{"formula": "tetragonal BGa2AlN4", "sg": "No. 111", "xc": "PBE0@PBE", "calculated smallest valence-to-conduction band gap at the same k-point [eV]": 4.971}
{"formula": "AgCuPt", "sg": "F-43m", "xc": "DFT-r2SCAN", "remark": "without LO-TO splitting", "maximum zone-center phonon frequency (no LO-TO splitting) [cm-1]": 222}
{"formula": "tetragonal ordered Sc0.5In0.5N", "sg": "No. 123", "case": "-1% equibiaxial strain in (001)", "xc": "PET-OMat-S (machine-learned potential)", "strain energy per atom [meV per atom]": 2.541, "⟨σ∥⟩ (tension positive) [GPa]": -3.379}
{"formula": "beta-Zr", "sg": "No. 229", "experimental value": "volume = 23.72 Å³/atom (diffraction)", "xc": "DFT-PBE", "atomic volume [Å^3/atom]": 22.8}
{"formula": "WC-type MoP", "experimental value": "volume = 14.35 Å³/atom (diffraction)", "xc": "DFT-r2SCAN", "atomic volume [Å^3/atom]": 14.4}
{"formula": "ZnAl2O4 spinel", "xc": "DFT (LDA)", "calculated smallest valence-to-conduction band gap at the same k-point [eV]": 4.185}
{"formula": "zinc-blende CdTe", "sg": "F-43m", "experimental value": "formation enthalpy = -23.5 kcal/mol (298 K)", "xc": "PET-OMAD-S (machine-learned potential)", "E_form [eV per atom]": -0.38}
{"formula": "tetragonal Na2HgO2", "sg": "No. 139", "xc": "DFT (LDA)", "E_form [eV per atom]": -1.25}
{"formula": "AgCuAl2", "sg": "Fm-3m", "xc": "DFT-PBEsol", "remark": "without LO-TO splitting", "maximum zone-center phonon frequency (no LO-TO splitting) [cm-1]": 239}
{"formula": "rhombohedral RbLaO2", "sg": "No. 166", "case": "with the lattice vectors of KLaO2", "xc": "HSE06@PBE", "calculated energy band gap [eV]": 4.78}
{"formula": "half-Heusler VCoSn", "xc": "DFT-PBEsol", "E_form [eV per atom]": -0.19}
{"formula": "theta-TaN", "sg": "No. 187", "case": "uniaxial strain ∥ [0001]: +1.5%", "xc": "DFT-PBE", "mean density of states in a window of roughly ±0.2 eV centred on EF [states/eV per atom]": 0.034, "strain energy per atom [meV per atom]": 5.558, "applied uniaxial stress (σ > 0 for tension) [GPa]": 10.92}
{"formula": "tetragonal PbZnSe2", "sg": "No. 115", "xc": "PET-MAD-S 1.6 (machine-learned potential)", "lowest zone-center optical phonon frequency (negative if imaginary) [cm-1]": 35.98}
{"formula": "rock-salt HfN", "sg": "No. 225", "case": "-1.2% equibiaxial strain in (110)", "xc": "DFT-PBEsol", "λ": 0.699, "electronic mean free path ℓ at 300 K [nm]": 6.368}
{"formula": "hexagonal close-packed Re", "xc": "DFT-r2SCAN", "remark": "doubtful", "mean density of states in a window of roughly ±0.2 eV centred on EF [states/eV per atom]": 0.796}
{"formula": "L12 TiPd3", "xc": "DFT (LDA)", "mean Fermi velocity ⟨vF⟩ [10⁵ m/s]": 2.577}
{"formula": "rhombohedral LaOF", "sg": "R-3m", "xc": "DFT-PBEsol", "compression modulus [GPa]": 120}
{"formula": "rhombohedral NaN3", "case": "-0.8% equibiaxial strain in (0001)", "xc": "DFT (LDA)", "strain energy per atom [meV per atom]": 0.237, "⟨σ∥⟩ (tension positive) [GPa]": -0.358}
{"formula": "rock-salt NbC", "case": "external pressure of 6 GPa", "experimental value": "NbC (Fm-3m) at ambient pressure: zone-centre TO phonon = 17 THz (zone-centre optical mode, TO and LO not distinguished)", "xc": "MEAM (force field)", "remark": "without LO-TO splitting", "maximum zone-center phonon frequency (no LO-TO splitting) [cm-1]": 534}
{"formula": "rhombohedral ordered Mg0.5Zn0.5Se", "sg": "No. 166", "xc": "DFT-PBE", "remark": "doubtful", "harmonic mean of the directional hole effective masses [m_e]": 0.581}
{"formula": "antifluorite Mg2Sn", "sg": "Fm-3m", "case": "+3% biaxial strain in the (001) plane, other dimensions held", "xc": "DFT-r2SCAN", "mean density of states in a window of roughly ±0.2 eV centred on EF [states/eV per atom]": 0.040, "strain energy per atom [meV per atom]": 15.14, "⟨σ∥⟩ (tension positive) [GPa]": 2.921}
{"formula": "L12 ScAl3", "sg": "No. 221", "case": "-1.5% equibiaxial strain in (110)", "xc": "DFT-PBEsol", "λ": 0.187, "electronic mean free path ℓ at 300 K [nm]": 23.27}
{"formula": "trigonal HfSiC2", "sg": "No. 156", "case": "uniaxial strain ∥ [1-100]: +2%", "xc": "DFT (LDA)", "strain energy per atom [meV per atom]": 3.218, "applied uniaxial stress (σ > 0 for tension) [GPa]": 4.075}
{"formula": "monoclinic CuAl5", "sg": "No. 10", "xc": "DFT-r2SCAN", "atomic volume [Å^3/atom]": 15.1}
{"formula": "alpha-quartz SiO2", "sg": "P3121", "case": "-1.2% biaxial strain in the (0001) plane", "experimental value": "unstrained SiO2 (P3121): volume = 12.58 Å³/atom (diffraction)", "xc": "BKS (force field)", "atomic volume [Å^3/atom]": 12.5}
{"formula": "rhombohedral Ta3W3Al2", "sg": "No. 155", "xc": "rev-vdW-DF2", "remark": "doubtful: it includes the strain energy of another functional's geometry", "E_form [eV per atom]": -0.08}
{"formula": "CaCu5-type YCu5", "sg": "P6/mmm", "experimental value": "a = 5.005, c = 4.097 Å (diffraction)", "xc": "DFT-PBEsol", "length of lattice vector a [Å]": 4.959, "lattice constant c [Å]": 4.021, "calculated density [g/cm^3]": 7.885, "average nearest-neighbor distance ⟨dNN⟩ [Å]": 2.534}
{"formula": "Zn3STe2", "sg": "I-4m2", "xc": "DFT-PBEsol", "compression modulus [GPa]": 58}
{"formula": "hexagonal HfZr2NbN4", "sg": "No. 187", "xc": "PET-OMAD-S (machine-learned potential)", "Voigt–Reuss–Hill shear modulus [GPa]": 141.7, "VRH Young's modulus [GPa]": 357.4, "elastic stiffness constant C11 [GPa]": 446.4, "elastic stiffness constant C12 [GPa]": 154.7, "elastic stiffness constant C13 [GPa]": 147.1, "elastic stiffness constant C33 [GPa]": 452.6}
{"formula": "ZrW2", "sg": "Fd-3m", "case": "+0.5% biaxial strain in the (110) plane", "xc": "EAM (force field)", "strain energy per atom [meV per atom]": 1.073, "⟨σ∥⟩ (tension positive) [GPa]": 1.849}
{"formula": "zinc-blende BAs", "case": "uniaxial strain ∥ [111]: +4.5%", "experimental value": "unstrained BAs (zinc blende, F-43m): smallest direct gap = 4.12 eV (300 K, spectroscopic ellipsometry)", "xc": "HSE06@PBE", "calculated smallest valence-to-conduction band gap at the same k-point [eV]": 3.171}
{"formula": "Pd", "sg": "Fm-3m", "experimental value": "band gap = 0 eV (a metal, no gap)", "xc": "PW91", "calculated energy band gap [eV]": 0.00}